When Tl2Cd2CuO6 (thallium cadmium copper oxide) (I4/mmm) is calculated with DFT (PBE), the density is 8.498 g/cm³, the mean distance to the nearest neighbour is 2.100 Å, the lattice constant a is 3.683 Å, the lattice constant c is 22.85 Å and the mean distance from the Cd site to its 13 nearest neighbours is 2.793 Å.
We ran DFT (PBE) on ZnPtF6 (zinc platinum fluoride) (R-3) and found that its density is 5.831 g/cm³, its mean distance to the nearest neighbour is 1.978 Å, its lattice constant a is 5.163 Å, its lattice constant c is 13.86 Å and its mean distance from the Zn site to its 6 nearest neighbours is 2.055 Å. In the lab, it shows a density of 6.31 g/cm³ (LiSbF6 type, powder) and a = 4.98, c = 13.83 Å (LiSbF6 type, powder).
When PbCaTi2O6 (lead calcium titanium oxide) (R3m) is calculated with DFT (PBEsol), the density is 6.119 g/cm³, the mean distance to the nearest neighbour is 1.984 Å, the lattice constant a is 5.496 Å, the lattice constant c is 13.67 Å and the mean distance from the Pb site to its 12 nearest neighbours is 2.773 Å.
When Sn2TiGeS4Se4 (C2) is calculated with r2SCAN meta-GGA, the density is 3.878 g/cm³, the mean distance to the nearest neighbour is 2.323 Å, the lattice constant a is 8.339 Å, the lattice constant b is 10.00 Å, the lattice constant c is 8.237 Å and the β of the conventional cell is 91.36 °.
We ran DFT (PBE) on NaOH (P4/nmm) and found that its density is 1.494 g/cm³, its mean distance to the nearest neighbour is 1.429 Å, its lattice constant a is 4.365 Å, its lattice constant c is 4.666 Å and its shortest distance from Na to another atom is 2.344 Å. As measured, NaOH (Cmcm) has a density of 2.03 g/cm³.
We ran DFT (PBE) on CaCu3Pt4O12 (Im-3) and found that its density is 9.106 g/cm³, its mean distance to the nearest neighbour is 1.994 Å, its lattice constant a is 7.599 Å and its mean distance from the Pt site to its 6 nearest neighbours is 2.049 Å. Experimentally, it has a = 7.489 Å (diffraction).
When CdZn3S4 (cadmium zinc sulfide) (P3m1) is calculated with DFT (PBEsol), the density is 4.405 g/cm³, the mean distance to the nearest neighbour is 2.343 Å, the lattice constant a is 3.857 Å, the lattice constant c is 12.78 Å and the mean distance from the S site to its 4 nearest neighbours is 2.376 Å.
We ran r2SCAN meta-GGA on α-tungstia (P4/nmm) and found that its density is 6.869 g/cm³, its mean distance to the nearest neighbour is 1.829 Å, its lattice constant a is 5.327 Å, its lattice constant c is 3.950 Å and its shortest distance from W to another atom is 1.757 Å. As measured, it has a = 5.25, c = 3.915 Å (tetragonal, above 700 °C). As measured, WO3 (P21/c) has a density of 7.16 g/cm³.
When Y2PbZrO6 (yttrium lead zirconium oxide) (R32) is calculated with DFT (PBEsol), the density is 6.466 g/cm³, the mean distance to the nearest neighbour is 2.112 Å, the lattice constant a is 5.918 Å, the lattice constant c is 14.54 Å and the mean distance from the Y site to its 6 nearest neighbours is 2.244 Å.
When MgZnO2 (magnesium zinc oxide) (P3m1) is calculated with DFT (PBE), the density is 4.112 g/cm³, the mean distance to the nearest neighbour is 1.996 Å, the lattice constant a is 3.280 Å, the lattice constant c is 10.55 Å and the mean distance from the O site to its 4 nearest neighbours is 1.999 Å.
When platinum monosilicide (Pm-3m) is calculated with DFT (PBE), the density is 12.71 g/cm³, the mean distance to the nearest neighbour is 2.665 Å, the lattice constant a is 3.078 Å and the shortest distance from Pt to another atom is 2.665 Å. In experiments on PtSi (MnP type, Pnma), the density is 12.394 g/cm³ (X-ray density).
We ran DFT (PBE) on zinc metagermanate (Ibam) and found that its density is 4.298 g/cm³, its mean distance to the nearest neighbour is 1.809 Å, its lattice constant a is 9.888 Å, its lattice constant b is 10.08 Å, its lattice constant c is 5.769 Å and its mean distance from the Ge site to its 4 nearest neighbours is 1.768 Å.
We ran DFT (PBEsol) on KAgNiP2 (potassium silver nickel phosphide) (I-4m2) and found that its density is 5.251 g/cm³, its mean distance to the nearest neighbour is 2.518 Å, its lattice constant a is 4.187 Å, its lattice constant c is 9.652 Å and its mean distance from the K site to its 16 nearest neighbours is 3.181 Å.
We ran DFT (PBE) on NbRu11 intermetallic (R32) and found that its density is 11.86 g/cm³, its mean distance to the nearest neighbour is 2.649 Å, its lattice constant a is 4.742 Å, its lattice constant c is 25.99 Å and its mean distance from the Nb site to its 12 nearest neighbours is 2.724 Å.
We ran DFT (PBE) on AuRuV2O7 (gold ruthenium vanadium oxide) (C2) and found that its density is 5.857 g/cm³, its mean distance to the nearest neighbour is 1.797 Å, its lattice constant a is 7.300 Å, its lattice constant b is 8.245 Å, its lattice constant c is 5.031 Å and its β of the conventional cell is 106.5 °.
We ran DFT (PBE) on w-boron monoarsenide and found that its density is 5.103 g/cm³, its mean distance to the nearest neighbour is 2.080 Å, its lattice constant a is 3.389 Å, its lattice constant c is 5.609 Å and its mean distance from the As site to its 4 nearest neighbours is 2.085 Å. Measurements on BAs (zincblende, F-43m) find a density of 5.22 g/cm³ (300 K).
When MgTaHg6 (P-6m2) is calculated with DFT (PBE), the density is 13.62 g/cm³, the mean distance to the nearest neighbour is 3.012 Å, the lattice constant a is 6.395 Å, the lattice constant c is 4.851 Å and the mean distance from the Ta site to its 12 nearest neighbours is 3.101 Å.
When spinel cobalt rhodium oxide ((001) in-plane biaxial strain of -0.75%) is calculated with DFT (PBE), the density is 7.002 g/cm³, the mean distance to the nearest neighbour is 1.999 Å, the shortest distance from Co to its first shell of neighbours is 1.973 Å, the longest distance from Co to its first shell of neighbours is 1.973 Å and the strain normal to the (001) plane is 0.836 %.
When Sb2AlP3 (P-6m2) is calculated with DFT (PBE), the density is 3.953 g/cm³, the mean distance to the nearest neighbour is 2.574 Å, the lattice constant a is 4.522 Å, the lattice constant c is 8.620 Å and the mean distance from the Al site to its 5 nearest neighbours is 2.579 Å.
When FeReS4 (P2/m) is calculated with DFT (PBEsol), the density is 7.133 g/cm³, the mean distance to the nearest neighbour is 2.237 Å, the lattice constant a is 4.717 Å, the lattice constant b is 3.269 Å, the lattice constant c is 5.592 Å and the β of the conventional cell is 90.88 °.
We ran DFT (PBEsol) on ZrTa intermetallic (P-3m1) and found that its density is 11.39 g/cm³, its mean distance to the nearest neighbour is 2.949 Å, its lattice constant a is 2.949 Å, its lattice constant c is 10.54 Å and its mean distance from the Ta site to its 12 nearest neighbours is 3.011 Å.
We ran DFT-LDA on T-La2CuO4 (I4/mmm) and found that its density is 7.046 g/cm³, its mean distance to the nearest neighbour is 2.176 Å, its lattice constant a is 3.924 Å, its lattice constant c is 12.41 Å and its mean distance from the La site to its 4 nearest neighbours is 2.337 Å. When it is measured, a = 3.81, c = 13.18 Å (tetragonal). When La2CuO4 (Cmce) is measured, the density is 7.03 g/cm³ (single crystal, annealed in N2).
When CuNb intermetallic (Pm-3m) is calculated with DFT (PBEsol), the density is 8.815 g/cm³, the mean distance to the nearest neighbour is 2.675 Å, the lattice constant a is 3.089 Å and the mean distance from the Nb site to its 8 nearest neighbours is 2.675 Å.
We ran DFT (PBEsol) on cubic caesium lead bromide ([110] axis strained uniaxially by +2%) and found that its density is 4.712 g/cm³, its mean distance to the nearest neighbour is 3.174 Å, its shortest distance from Br to its first shell of neighbours is 2.939 Å, its longest distance from Br to its first shell of neighbours is 2.949 Å and its mean transverse strain is -0.776 %. Measurements on unstrained CsPbBr3 (orthorhombic, Pnma) find a density of 4.86 g/cm³.
We ran DFT (PBE) on Pd2MgNiO4 (palladium magnesium nickel oxide) (C2/m) and found that its density is 6.617 g/cm³, its mean distance to the nearest neighbour is 1.952 Å, its lattice constant a is 12.02 Å, its lattice constant b is 2.952 Å, its lattice constant c is 5.141 Å and its β of the conventional cell is 98.10 °.
When copper(II) sulphide (Fm-3m) is calculated with DFT (PBEsol), the density is 5.741 g/cm³, the mean distance to the nearest neighbour is 2.400 Å, the lattice constant a is 4.800 Å and the shortest distance from Cu to another atom is 2.400 Å. In experiments on CuS (P63/mmc), the density is 4.6 g/cm³ (288 to 298 K).
When TiCo2Al intermetallic (P4/mmm) is calculated with DFT (PBE), the density is 6.405 g/cm³, the mean distance to the nearest neighbour is 2.530 Å, the lattice constant a is 2.939 Å, the lattice constant c is 5.784 Å and the mean distance from the Ti site to its 12 nearest neighbours is 2.658 Å.
When Cd4Rh2HgSi (cadmium rhodium mercury silicide) (R3m) is calculated with DFT-LDA, the density is 9.864 g/cm³, the mean distance to the nearest neighbour is 2.625 Å, the lattice constant a is 4.290 Å, the lattice constant c is 28.02 Å and the mean distance from the Cd site to its first shell of neighbours is 3.078 Å.
We ran DFT (PBEsol) on Ir2NiGe2Si (P3m1) and found that its density is 12.13 g/cm³, its mean distance to the nearest neighbour is 2.497 Å, its lattice constant a is 4.086 Å, its lattice constant c is 5.836 Å and its mean distance from the Ir site to its 14 nearest neighbours is 2.897 Å.
We ran DFT (PBEsol) on CoZnO2 (cobalt zinc oxide) (R-3m) and found that its density is 6.899 g/cm³, its mean distance to the nearest neighbour is 2.112 Å, its lattice constant a is 2.934 Å, its lattice constant c is 15.14 Å and its mean distance from the Zn site to its 6 nearest neighbours is 2.113 Å.
When B4SbP3 (P-43m) ((110) in-plane biaxial strain of +1%) is calculated with DFT (PBE), the density is 3.976 g/cm³, the mean distance to the nearest neighbour is 2.036 Å, the shortest distance from B to its first shell of neighbours is 2.013 Å, the longest distance from B to its first shell of neighbours is 2.197 Å and the strain normal to the (110) plane is -0.270 %.
We ran DFT (PBEsol) on Ti3WNi2Al6 intermetallic (P2/m) and found that its density is 5.843 g/cm³, its mean distance to the nearest neighbour is 2.536 Å, its lattice constant a is 7.240 Å, its lattice constant b is 2.791 Å, its lattice constant c is 8.990 Å and its β of the conventional cell is 108.3 °.